compound; symmetry; case; functional; remark; result; experimental value
ordered Al0.75Ga0.25As; P-43m; -2.25% biaxial strain in the (111) plane; PBE+D3(BJ); -; volume 22.1 Å³/atom; -
wurtzite AlAs; P6_3mc; -; PBE; -; computed band gap 1.66 eV; AlAs (zincblende): band gap 2.23 eV (indirect, X valley)
Al; Fm-3m; -1% uniaxial strain along [111]; PBEsol; -; computed band gap 0.00 eV; unstrained Al (Fm-3m): band gap 0 eV (a metal, no gap)
NaAgClBr; R3m; +1% biaxial strain in the (0001) plane; HSE06@PBE; -; computed smallest direct gap 3.630 eV; -
Ta4WC5; R-3m; -; PBE; -; volume 11.1 Å³/atom; -
BiSbS3; -; two-dimensional crystal; WC; -; electron affinity 5.29 eV; -
BaIr2P2; I4/mmm; -; PBEsol; -; "density of states within about 0.2 eV of the Fermi level 0.511 states/eV per atom; Drude plasma energy (mean over directions) 4.326 eV; Drude plasma energy (in the basal plane) 4.290 eV; Drude plasma energy (along c) 4.397 eV; resistivity times mean free path, ρλ (mean over directions) 14.49 10⁻¹⁶ Ω m²; resistivity times mean free path, ρλ (in the basal plane) 14.84 10⁻¹⁶ Ω m²"; -
HfCo4Cd8; I4/mmm; -; PBE; -; "lattice constant a 9.374 Å; lattice constant c 5.325 Å"; -
ZnTe; F-43m; +1.2% biaxial strain in the (001) plane; PET-OMAD-S (machine-learned potential); -; volume 28.3 Å³/atom; unstrained ZnTe (F-43m): volume 28.22 Å³/atom (diffraction)
TiO2; P3_221; -0.8% biaxial strain in the (0001) plane; rev-vdW-DF2; without LO-TO splitting; highest zone-center phonon frequency 937 cm-1; unstrained TiO2 (rutile, P42/mnm): highest zone-centre phonon 826 cm⁻¹ (Raman-active B2g mode)
ordered Si0.5Ge0.5; Imm2; +1% biaxial strain in the (010) plane; vdW-DF2; -; hole mass (harmonic mean over directions) 0.139 m_e; -
tetragonal BaO2; -; +3% uniaxial strain along [110], other dimensions held; PBEsol; -; "mean distance to the nearest neighbour 1.878 Å; shortest distance from Ba to its first shell of neighbours 2.669 Å; longest distance from Ba to its first shell of neighbours 2.869 Å"; -
CuGaW2O8; P2; -; PBEsol; -; "lattice constant a 4.601 Å; lattice constant b 5.636 Å; lattice constant c 4.932 Å; density 8.167 g/cm³; mean distance to the nearest neighbour 1.889 Å; β of the conventional cell 90.69 °"; -
ScInCd2Al2O8; Pm; at 12 GPa; HSE06+D3(BJ)-ATM; -; computed band gap 2.88 eV; -
In3GaAs3Bi; Amm2; -; LDA; -; "shear modulus (Hill average) 22.81 GPa; Young's modulus (Hill average) 59.88 GPa; Poisson's ratio (Hill average) 0.313; longitudinal speed of sound in a polycrystal 3.674 km/s; transverse speed of sound in a polycrystal 1.918 km/s; elastic Debye temperature 209.4 K"; -
ordered Sn1.5Si0.5Pb3; R3m; -; PBEsol; -; volume 36.9 Å³/atom; -
Ru; Fm-3m; -; LDA; -; volume 13.2 Å³/atom; Ru (P63/mmc): volume 13.55 Å³/atom (diffraction)
ScNbGe2Te2; P4mm; -; PET-OMat-S (machine-learned potential); -; lowest optical phonon at the zone centre (negative if imaginary) 87.53 cm⁻¹; -
Y2ScInN4; I4/mmm; -; PBEsol; -; computed smallest direct gap 0.517 eV; -
CdMn2ZnTe4; R3m; -; PBE; -; largest spin moment on one atom 4.296 μB; -
HfZrTi2S8; Pmm2; -; PBEsol; -; "density 4.085 g/cm³; mean distance to the nearest neighbour 2.412 Å; lattice constant a 4.917 Å; lattice constant b 4.922 Å; lattice constant c 10.45 Å; mean distance from the S site to its 3 nearest neighbours 2.459 Å"; -
Ba2RuVO6; P4/mmm; +1% uniaxial strain along [110]; PBE; -; volume 12.9 Å³/atom; -
NbSe2; P6_3/mmc; -; GFN1-xTB (tight binding); -; volume 17.5 Å³/atom; volume 21.44 Å³/atom (diffraction)
MnFeNi; P3m1; -; SevenNet-0 (machine-learned potential); -; lowest optical phonon at the zone centre (negative if imaginary) 127.8 cm⁻¹; -